Ta3Co4Be7Si(111) surface in #225; r2SCAN; surface formation energy 2.78 J/m2
ordered AgAlTe0.5S1.5 in #5; HSE06; calculated band gap 2.61 eV
molybdenum monoboride in #141; r2SCAN; volumetric mass density 8.61 g cm⁻³; formation energy with respect to competing phases -107 meV atom⁻¹; cohesive energy Ec 6.44 eV atom⁻¹; density of states at the Fermi energy 0.31 per eV per atom [measured: density = 8.77 g/cm³ (α, tetragonal, theoretical density)]
LiZn5V5O17(SO4) in #1, spin polarisation off; r2SCANh; atomic volume 11.8 A^3/atom
lithium hexafluorostannate(0001) surface in #162, against: Si; HSE06, as a correction to r2SCAN+rVV10; IP_HSE06 11.66 eV; electron affinity (EA) from the HSE06 hybrid functional 3.94 eV
Ba2RuGe3 in #189; r2SCAN+rVV10; atomic volume 26.1 A^3/atom
EuCdZn6Ni8(CN)32 in #82; r2SCAN (remark: the magnetic order is undecided); magnetic moment 0.09 μB/atom
LiMg26Se26I(111) surface in #216; r2SCAN (remark: may be polar); surface formation energy 0.71 J/m2
Ag16FeAl7B8O32 in P1; r2SCAN; ΔHf -1.74 eV atom⁻¹
Cs2Mg2PtTiSb2O12 in P21/m, no spin; r2SCAN; ΔHf -2.04 eV atom⁻¹
Zr2MnGe2 in P4/mbm; r2SCAN; average energy of a set of vacancies 1.95 eV
Na6(BO4)(BO3) in #4; HSE06; magnetic moment 0.00 μB/atom
ilmenite NiTiO3 in R-3; r2SCAN; calculated band gap 2.36 eV
BaLaScOsSiO3 in P4/nmm; r2SCAN; volumetric mass density 7.27 g cm⁻³; formation energy with respect to competing phases 137 meV atom⁻¹; cohesive energy Ec 6.37 eV atom⁻¹; density of states at the Fermi energy 0.13 per eV per atom
YAM (YAM); HSEsol; calculated minimum vertical gap between the valence and conduction bands 6.02 eV; volumetric mass density 4.63 g cm⁻³; formation energy with respect to competing phases 39 meV atom⁻¹ [measured: density = 4.497 g/cm³ (ceramic, 99.5% dense, spark plasma sintered at 1800 C, Archimedes)]
Li2Hf3Te7 in #146; r2SCAN+rVV10; ΔHf -0.99 eV atom⁻¹
AlSiCN in P3m1; r2SCAN+rVV10; ΔHf -0.97 eV atom⁻¹
Cs8PdI6(211) surface in #139; r2SCAN+rVV10; surface formation energy 0.23 J/m2
NaSr15Ir8Ta8O48(11-20) surface in #146; r2SCAN; surface formation energy 1.61 J/m2
Ni8PdCu in #83; r2SCAN+rVV10; atomic volume 11.0 A^3/atom
AlGeTaO6 in Pbcn; HSE06; calculated minimum vertical gap between the valence and conduction bands 4.74 eV; calculated SOC-corrected band gap 4.71 eV
ZnSc3InGa4TiO15(100) surface in #5; r2SCAN; E_ads(H2O) -0.71 eV
β-Y5Mg24; r2SCAN; ΔHf -0.06 eV atom⁻¹ [measured: formation enthalpy = -217.5 kJ/mol, or -0.07773 eV/atom (calorimetry)]
CsMo30Sb12P24 in #25; r2SCAN+rVV10; weighted surface energy of the Wulff shape 0.40 J/m2; Wulff area ratio A_{hkl}/A_total for the dominant form 84 %; flatness of the Wulff construction 9.78; elongation of the Wulff shape 1.01; Wadell sphericity of the Wulff polyhedron 0.44